trigonal NbWSSe3 (space group P3m1) by PBE+D3(BJ) => volume 19.8 Å³ per atom
TiMoN (space group Imma) by PET-OMat-S (machine-learned potential) => volume 12.1 Å³ per atom
tetragonal Mn2As (space group P4/nmm), uniaxial [110] strain of -2.4% by LDA => net magnetic moment 1.65 μB per atom
orthorhombic AlPTe4 (space group I222) by r2SCAN (remark: doubtful: it includes the strain energy of another functional's geometry) => formation energy -0.09 eV per atom
monoclinic Zr4S5Te3 (space group Pm) by PBE+D3(BJ) => density of states within about 0.4 eV of the Fermi level 0.195 states/eV per atom
cubic MoRuSi (space group F-43m) by PBE => formation energy -0.24 eV per atom
tetragonal SiZrN2 (space group P4/mmm) by PBEsol => lowest optical phonon at the zone centre (negative if imaginary) -364.3 cm⁻¹
MoO3, two-dimensional structure, ε_biax = -1.2% in plane by PBEsol => energy relative to the unstrained cell 3.611 meV/atom, mean in-plane stress, positive in tension -2.267 N/m
Bi2BrICl4, two-dimensional structure, ε_biax = +1% in plane by PBEsol => mean distance to the nearest neighbour 2.770 Å, height between the outermost atoms 3.604 Å, shortest distance from Bi to its first shell of neighbours 2.697 Å, longest distance from Bi to its first shell of neighbours 3.064 Å
trigonal CrHf4NbN6 (space group P-3m1), uniaxial [0001] strain of -1.2% by PBEsol => net magnetic moment 0.14 μB per atom
hcp Mg (space group P6_3/mmc) by r2SCAN => density of states within about 0.2 eV of the Fermi level 0.370 states/eV per atom, mean Fermi velocity 10.01 10⁵ m/s
trigonal W2Mo2Se7Te (space group P3m1), biaxially strained by -4.5% in the (0001) plane by PBE+D3(BJ) => volume 18.9 Å³ per atom
monoclinic TeCrO6 (space group Pm), with the lattice vectors of WCrO6 by PBE+D3(BJ) => mean distance to the nearest neighbour 1.731 Å, mean distance from the Te site to its 4 nearest neighbours 1.915 Å
cubic Cs3LuBr6 (space group Fm-3m), under 1 GPa pressure by r2SCAN => volume 42.9 Å³ per atom
monoclinic NiWO4 by r2SCAN+rVV10 (remark: not the ground state) => largest spin moment on one atom 1.646 μB [experiment: ordered moment = 2.25 μB (for Ni, by neutron diffraction, on a single crystal)]
hexagonal SnZnS2 (space group P-6m2) by r2SCAN+rVV10 => calculated band gap 0.76 eV